Computed values

* NbTa<sub>2</sub>C<sub>3</sub> in C2/m, #12, B<sub>C</sub> (site 2 of 2), 1 in 15: r2SCAN+SOC (remark: doubtful: it includes the strain energy of another functional's geometry) energy of substitution 0.1 eV
* Mo<sub>2</sub>WNb (010) in Cmm2, #35, 9.1 Å film: PET-MAD-S 1.6 (machine-learned potential) specific surface energy 2.9 J/m^2
* BiSnSbTe<sub>4</sub> in R3m, #160, 2D form, 1 layer: DFT-LDA E<sub>vac</sub> − E<sub>CBM</sub> 4.5 eV
* Ga<sub>2</sub>InN<sub>3</sub> (100) in Cmc2<sub>1</sub>, #36, 14.9 Å film: TPSS ionization energy 6.0 eV
* ordered Hg<sub>0.5</sub>Zn<sub>0.5</sub>Se (11-20) in P3m1, #156, 8.3 Å film: GGA-PBEsol specific surface energy 0.2 J/m^2
* ordered Hf<sub>0.5</sub>Ti<sub>0.5</sub>N in P4/mmm, #123: GGA-PBEsol electronic density of states near the Fermi level (within about 0.4 eV) 0.397 states/eV per atom
* SnZrS<sub>4</sub> in P2/m, #10, 2D form, 1 layer: PBE+D2 (remark: doubtful: it includes the strain energy of another functional's geometry) heat of formation -0.9 eV/atom
* InGaAlP3 in Cm, (010) surface, 3.9 Å film: GGA-PBE ionization energy 5.7 eV
* InGaAl5PAs6 in Cm: GFN1-xTB (tight binding) volume per atom 22 Å³/atom
* monoclinic SnCu<sub>2</sub>S<sub>3</sub> (010), 11.4 Å film: r²SCAN ionization energy 5.1 eV [experimental value: SnCu2S3 (Cc): ionisation energy 5.18 eV (powder, photoemission yield spectroscopy)]
* ordered Zr<sub>0.5</sub>Ti<sub>0.5</sub>Si in Pmc2<sub>1</sub>, #26: DFT-LDA volume per atom 16 Å³/atom
* PdCoSi<sub>2</sub> (100) in P2<sub>1</sub>, #4, 4.6 Å film: GGA-PBEsol average nearest-neighbour interatomic distance 2.326 Å, film thickness (nucleus to nucleus) 2.938 Å, closest atom–atom distance 2.287 Å
* ordered AlAs<sub>0.2</sub>Sb<sub>0.8</sub> (11-20) in R3m, #160, 8.6 Å film: r2SCAN+D3(BJ) (remark: doubtful: it includes the strain energy of another functional's geometry) specific surface energy 0.8 J/m^2
* cubic BaF<sub>2</sub>: WC theoretical lowest direct bandgap 7.035 eV [experimental value: smallest direct gap 11.0 eV (far-UV reflectance)]
* ordered K<sub>0.5</sub>Li<sub>0.5</sub>AuS (010) in Amm2, #38, 11.7 Å film: GGA-PBE (remark: doubtful: the cells may differ in a second way, such as a distortion that only some of them made, so their differences needn't come from the stated change) ionization energy 4.5 eV
* PtCoGeSi (001) in P2<sub>1</sub>, #4, 11.0 Å film: GGA-PBE electronic density of states near the Fermi level (within about 0.2 eV) 0.469 states/eV per atom
* ordered Ta<sub>0.5</sub>Nb<sub>0.5</sub>Ru<sub>3</sub> in C2/m, #12, V<sub>Ru</sub>[0] (next to 1 Nb, 8 Ru and 3 Ta), 32-atom cell, from the pure elements: r²SCAN formation energy E<sub>f</sub> 2.3 eV
* InTe (101) in I4/mcm, #140, 10.8 Å film: GGA-PBEsol average nearest-neighbour interatomic distance 2.884 Å, film thickness (nucleus to nucleus) 8.999 Å, closest atom–atom distance 2.675 Å
* Sn3GeO4 in I4mm: HSEsol theoretical VBM–CBM gap 1.1 eV
* ordered W<sub>0.5</sub>Mo<sub>0.5</sub>SSe in Pm, #6: r2SCAN+D3(BJ) cell parameter a 5.598 Å, lattice constant b 3.234 Å, cell length c 12.75 Å, conventional unit cell angle β 90.03 deg
* ordered W<sub>0.75</sub>Mo<sub>0.25</sub>Te<sub>2</sub> in P-6m2, #187, As<sub>Te</sub> (site 1 of 4), 12.5% As: r2SCAN+rVV10 ⟨d⟩ from the doped site to its 3 NNs 2.504 Å
* Cu<sub>3</sub>O<sub>4</sub> in Fd-3m, #227: GGA-PBE electronic density of states near the Fermi level (within about 0.4 eV) 0.859 states/eV per atom, spin polarization ratio near the Fermi energy 21.20 %, maximum site-projected spin moment 0.516 Bohr magnetons
* ilmenite-type NbNaO<sub>3</sub> in R-3, #148, V<sub>Nb</sub>[0], 40-atom cell: GGA-PBE total spin magnetic moment of the cell 5 Bohr magnetons, maximum site-projected spin moment 0.960 Bohr magnetons
* ordered ZnS<sub>0.2</sub>Se<sub>0.8</sub> (11-20) in R3m, #160, 8.0 Å film: GGA-PBE specific surface energy 0.3 J/m^2